tetragonal MoPt2Al in P4/mmm, no. 123; HSE (remark: without LO-TO splitting); highest optical phonon frequency at Γ: 338 1/cm
tetragonal RuCuAl4 in P4/mcc, no. 124; PET-MAD-S 1.6 (machine-learned potential) (remark: doubtful; without LO-TO splitting); highest optical phonon frequency at Γ: 425 1/cm
tetragonal GeTe in I4/m, no. 87; r2SCAN+rVV10 (remark: without LO-TO splitting); highest optical phonon frequency at Γ: 206 1/cm [measured: GeTe (rhombohedral ferroelectric, R3m): highest zone-centre phonon 127 cm⁻¹ (Raman scattering)]
orthorhombic Y2NiAg in Amm2, no. 38, constrained to the Y2PtAg lattice; HSE (remark: without LO-TO splitting); highest optical phonon frequency at Γ: 175 1/cm